Simulation summary

AgAlS2 (silver aluminium sulfide) in Pna21, no. 33 / hybrid DFT (HSE06) / theoretical E_g 3.31 eV [observed: AgAlS2 (chalcopyrite, I-42d): band gap 3.13 eV]
FePtCu in Imm2, (100) surface, 4.0 Å film / PBEsol+DMFT / theoretical E_g 0.00 eV
Ag2Ni6Rh7Al in I-42m, no. 121 / DFT-PBEsol / theoretical E_g 0.00 eV
Ni2YbAsP in Fmm2, no. 42 / DFT (LDA) (remark: 4f levels left out) / theoretical E_g 0.00 eV
Ti2IrGe2 in C2/m, (001) surface, 8.4 Å film / DFT-PBEsol / theoretical E_g 0.00 eV
CN, (010) thin film, about 11 Å thick / hybrid DFT (HSE06) / theoretical E_g 0.00 eV
Al2InZn2 (100) surface in I4/mmm, no. 139, 5.9 Å film / r²SCAN+SOC / theoretical E_g 0.00 eV
Sn2V, (0001) thin film, about 7 Å thick, with Ge for the outermost Sn / hybrid DFT (HSE06) / theoretical E_g 0.00 eV
Zn3Hg2S4Se (100) surface in I-4m2, no. 119, 5.9 Å film / DFT (LDA) / theoretical E_g 1.55 eV
Pd4InSb3, (010) thin film, about 11 Å thick (on the ordered crystal's own axes), with As for the outermost Sb / DFT (r2SCAN) / theoretical E_g 0.00 eV
VNb5 (110) surface in C2/m, no. 12, 6.1 Å film / r²SCAN+SOC / theoretical E_g 0.00 eV
PdCo3SiGe3 in Cm, (010) surface, 7.1 Å film / WC / theoretical E_g 0.00 eV
tetragonal LLF / DFT (LDA) / theoretical E_g 7.01 eV [observed: band gap 10.4 eV (scheelite, single crystal)]
SrZn2, (10-11) film, about 14 Å thick, with Ca for the outermost Sr / hybrid DFT (HSE06) / theoretical E_g 0.00 eV
CoNa3O2 (100) surface in P42/mnm, no. 136, 13.9 Å film / r²SCAN+rVV10 (remark: doubtful: the cells may be in different spin or electronic states, so their differences needn't come from the stated change) / theoretical E_g 0.86 eV
Fe2MnF8 (110) surface in I-42m, no. 121, 10.0 Å film / hybrid DFT (HSE06) (remark: not the ground state) / theoretical E_g 2.61 eV
SnI2O6F2 in P21, no. 4, free-standing 2D crystal, 1 layer / r²SCAN+D3(BJ) / theoretical E_g 4.15 eV [observed: bulk SnI2O6F2 (P21): band gap 4.08 eV]
MnCaCl4 in P2/m, no. 10, free-standing 2D crystal, 1 layer / DFT (r2SCAN) / theoretical E_g 3.36 eV
TcUC2 (001) surface in Pnma, no. 62, 11.0 Å film / optPBE-vdW / theoretical E_g 0.00 eV
AlB2P2As in C2, no. 5 / r²SCAN+SOC / theoretical E_g 0.84 eV
GaInAg2Se2Te2 in C2, no. 5 / hybrid DFT (HSE06) / theoretical E_g 1.13 eV
CsInBr3 in Fm-3m / EV93 / theoretical E_g 1.25 eV
ordered Sn0.25Si0.25Ge0.5 in Pmc21, no. 26 / HISS / theoretical E_g 0.69 eV
alpha-sodium trioxovanadate(V), (001) facet, 11.1 Å film / hybrid DFT (HSE06) / theoretical E_g 4.75 eV [observed: bulk NaVO3 (C2/c): band gap 3.1 eV (powder, 295 K, diffuse reflectance)]